Computed values

r2SCAN+rVV10 gives NbNiTe [P3m1] a density of electronic states g(E) within roughly 0.2 eV on either side of the Fermi level of 0.762 states/eV per atom, a mean carrier speed at the Fermi energy of 2.966 10⁵ m/s, a G_Hill of 33.59 GPa, a VRH Young's modulus of 92.00 GPa, an elastic stiffness coefficient c11 of 215.3 GPa and an elastic stiffness coefficient c12 of 109.3 GPa.
PBEsol gives LaScNi2Sn2 [P-3m1] (at 3 GPa) a density of electronic states g(E) within roughly 0.2 eV on either side of the Fermi level of 0.474 states/eV per atom.
PBEsol predicts that MgBaC2O6 [R-3] has a cell volume per atom of 12.1 A^3/atom. In the lab, MgBaC2O6 (R32) shows a volume of 12.21 Å³/atom (diffraction).
HISS+SOC gives Hg2Cd3S4Te [Imm2] ((100) biaxial strain, ε = +1.5%) a theoretical energy band gap of 0.79 eV.
HSE06 gives NbInO4 [F-43m] a cell volume per atom of 29.1 A^3/atom. As measured, NbInO4 (P2/c) has a volume of 11.96 Å³/atom (diffraction).
PBEsol gives PdPtSi4 [P4/mmm] (at 15 GPa) a density of electronic states g(E) within roughly 0.2 eV on either side of the Fermi level of 0.215 states/eV per atom.
HSE06 gives CrNiF6 [R-3] (with the lattice vectors of NiMoF6) a lowest zone-center optical phonon frequency (negative if imaginary) of 77.17 cm^-1.
r2SCAN predicts that ScTaIr2 [Pm] has an enthalpy of formation of -0.81 eV per atom.
r2SCAN gives Na3HF2 [Immm] (+0.8% strain applied along the [001] axis) an a-axis lattice constant of 3.283 Å, a b lattice parameter of 4.637 Å, a unit-cell edge length c of 9.948 Å, a calculated density of 2.368 g/cc, a nearest-neighbor distance averaged over all atoms of 2.308 Å and a distance from hydrogen to the closest atom in its first coordination shell of 2.318 Å.
GW (G0W0@HSE06) gives Ta2ScLaO8 [C2] ((100) biaxial strain, ε = -3%) a theoretical lowest direct band-gap energy E_dir of 5.997 eV.
PET-OMAD-S (machine-learned potential) predicts that Ag2ZnSiSSe3 [Cm] (-1.6% biaxial strain in the (100) plane) (remark: without LO-TO splitting) has a highest Γ-point phonon frequency of 469 cm^-1.
PET-OMat-S (machine-learned potential) predicts that InAgAu2Co [P3m1] has a cell volume per atom of 19.1 A^3/atom.
PBEsol gives HfTi2Al4 [I4/mmm] a density of electronic states g(E) within roughly 0.2 eV on either side of the Fermi level of 0.729 states/eV per atom, a G_Hill of 75.21 GPa, a VRH Young's modulus of 186.3 GPa, an elastic stiffness coefficient c11 of 199.3 GPa, an elastic stiffness coefficient c12 of 112.6 GPa and an elastic stiffness coefficient c13 of 62.28 GPa.
r2SCAN+rVV10 predicts that GeBi2Te4 [R-3m] has a calculated density of 7.306 g/cc, a nearest-neighbor distance averaged over all atoms of 3.027 Å, an a-axis lattice constant of 4.333 Å, a unit-cell edge length c of 41.98 Å and an average distance from the Ge site to its 6 nearest neighbors of 2.997 Å. In experiments on GeBi2Te4 (R-3m), the density is 7.512 g/cm³ (trigonal, calculated from X-ray cell) and a = 4.323 Å (trigonal).
GW (G0W0@HSE06) gives AgAuICl [Cm] a theoretical energy band gap of 3.58 eV.
HSE06+D3(BJ) predicts that 1T-TaSe2 (+1% strain applied along the [1-100] axis) has a density of electronic states g(E) within roughly 0.2 eV on either side of the Fermi level of 0.383 states/eV per atom, a mean carrier speed at the Fermi energy of 6.978 10⁵ m/s, a total energy per atom referenced to zero strain of 1.011 meV/atom and a uniaxial stress (+ tensile, − compressive) of 1.637 GPa.
HSE12s+SOC gives WAl [P4/nmm] a theoretical energy band gap of 0.00 eV.
optB88-vdW gives ZnNiCoZr [F-43m] a lowest zone-center optical phonon frequency (negative if imaginary) of 152.1 cm^-1.
MS0 predicts that RhNaF6 [R-3] has a net magnetization of 0.25 μ_B/atom.
r2SCAN gives CaSrNI [R3m] (with the lattice vectors of SrCaNBr) a theoretical energy band gap of 2.28 eV.
HSE06 predicts that Zn2ScSi [P4/mmm] (remark: doubtful: it includes the strain energy of another functional's geometry) has an enthalpy of formation of -0.40 eV per atom.
PBEsol predicts that Mg2CdS3 [I-4m2] has an elastic stiffness coefficient c33 of 69.39 GPa, an elastic stiffness coefficient c44 of 26.83 GPa, a ν (Hill average) of 0.364, a polycrystalline longitudinal sound velocity of 5.209 km s⁻¹, a shear sound speed (polycrystalline) of 2.410 km s⁻¹ and an elastic-constant Debye temperature TD of 283.2 K.
PET-OMAD-S (machine-learned potential) predicts that TiHf2SiO8 [I-4m2] has a lattice thermal conductivity at room temperature, averaged over x, y and z of 5.303 W m⁻¹ K⁻¹, a basal-plane (⊥ c) lattice thermal conductivity at room temperature of 4.742 W m⁻¹ K⁻¹, a c-axis κ_lat at room temperature of 6.426 W m⁻¹ K⁻¹ and a Tr(κL)/3 at room temperature with zero isotopic mass variance of 5.318 W m⁻¹ K⁻¹.
PBEsol gives AlTa [Cmcm] a lowest zone-center optical phonon frequency (negative if imaginary) of 56.94 cm^-1.